Benchmark for C22H16N2 (P21/c)

### Volume
| source | value | notes |
|---|---|---|
| rVV10 | 9.831 Å³/atom | calculated |
| r²SCAN+D3(BJ) | 9.847 Å³/atom | calculated |
| HSE06+D3 | 10.2 Å³/atom | calculated |
| PET-OMAD-S+D3(BJ) (machine-learned potential) | 9.579 Å³/atom | calculated |
| lab | 10.29 Å³/atom | 120 K, diffraction |